Simulation summary

BiSb3Se6, sheet
functional: GLLB-SC
calculated band gap: 1.24 eV

MnFe2Ni9 [P4/mmm]
functional: MEAM (force field)
shear modulus (Hill average): 85.92 GPa
Young's modulus (Hill average): 222.8 GPa
elastic constant C11: 266.8 GPa
elastic constant C12: 139.5 GPa
elastic constant C13: 139.7 GPa
elastic constant C33: 269.8 GPa

ordered Zr0.5Ti0.5O2 [Cmmm, no. 65]
functional: PBEsol+U
calculated band gap: 2.40 eV
experiment: Zr0.5Ti0.5O2 (alloy, Pbcn): band gap 3.65 eV (diffuse reflectance at room temperature)

ZnTe [P63/mmc]
functional: PET-OMat-S (machine-learned potential)
volume: 24.2 Å³ per atom
experiment: ZnTe (F-43m): volume 28.08 Å³/atom (diffraction)

MgO [F-43m, no. 216]
functional: r2SCAN
formation energy: -2.89 eV per atom
experiment: MgO (periclase, Fm-3m): formation enthalpy -143.84 kcal/mol, or -3.1188 eV/atom

ordered Mg0.5Zn0.5SiAs2 [I-4, no. 82], uniaxial strain ∥ [110]: -2.4%
functional: PW91
remark: doubtful
mean electron effective mass: 0.18 electron masses

ZnV2O6 [C2/m, no. 12], (100) biaxial strain, ε = +2.4%
functional: PBE
remark: doubtful: this method may have relaxed the cell to another structure than the given one
longest distance from V to its first shell of neighbours: 2.050 Å
strain normal to the (100) plane: -1.748 %

Ti2Nb3VN6 [Cm, no. 8]
functional: PBE
volume: 10.1 Å³ per atom

face-centered cubic Tc
functional: r2SCAN
bulk modulus: 322 GPa
experiment: Tc (P63/mmc): bulk modulus 281 GPa

ordered Cd0.5Zn0.5Se0.5Te0.5 [P3m1, no. 156], (11-20) biaxial strain, ε = +0.75%
functional: PBE
lattice constant a: 4.379 Å
lattice constant c: 7.204 Å
density: 5.373 g/cm³
mean distance to the nearest neighbour: 2.589 Å
shortest distance from Zn to its first shell of neighbours: 2.496 Å
longest distance from Zn to its first shell of neighbours: 2.684 Å

VCoNiSi3 [R3m, no. 160], uniaxial strain ∥ [0001]: +3.6%
functional: r2SCAN
volume: 13.2 Å³ per atom

PtZnSi [F-43m, no. 216]
functional: rVV10
density of states within about 0.2 eV of the Fermi level: 0.393 states/eV per atom
mean Fermi velocity: 10.02 10⁵ m/s